Simulation summary

| formula | symmetry | case | method | magnetic moment [μB per atom] | observed |
|---|---|---|---|---|---|
| post-perovskite calcium iridate | - | - | optB88-vdW | 0.0 | saturation moment per atom = 0.008 μB (polycrystal, 5 K, SQUID magnetometry) |
| ZnNi2SrF8(1 0 0) | Cmmm | 10.2 Å film | r2SCAN+rVV10 | 0.3 | - |